Computed values

compound  space group  experimental value  method  Eg^dir (evGW₀) [eV]
monoclinic lithium metaborate  -  optical gap 7.56 eV (vacuum-UV transmission cutoff)  evGW0 from r²SCAN  9.56
Ca3AsCl3  Pm-3m  -  evGW0 from PBE  4.05
TlPF6  Pa-3  -  evGW0 from r²SCAN  10.78
TaI3Br  P-1  -  evGW0 from r²SCAN  1.97
bismuth telluroiodide  P3m1  BiTeI (P-3m1): band gap 0.38 eV  evGW0 from PBE  1.83
beta-lead(II) oxide  -  PbO (P4/nmm): smallest direct gap 2.84 eV (300 K, optical absorption)  evGW0 from PBE  3.37
t-zirconia  -  ZrO2 (tetragonal, P42/nmc): smallest direct gap 5.87 eV (film, nanostructure, 5 nm layers in Al2O3 nanolaminate, Al2O3 absorption subtracted, optical transmission and reflection)  evGW0 from r²SCAN  6.39
anti-CdCl2-type cesium oxide  R-3m  smallest direct gap 2.2 eV (powder, 4.2 K, optical absorption)  evGW0 from r²SCAN  2.64
Pt2SeBr2  C2/c  -  evGW0 from PBE  1.76
RbInH2  Cmcm  -  evGW0 from PBE  1.98
RbLiSi2O5  P2_1  -  evGW0 from r²SCAN  8.83
Al2B2P2O11  C2  -  evGW0 from PBE  9.82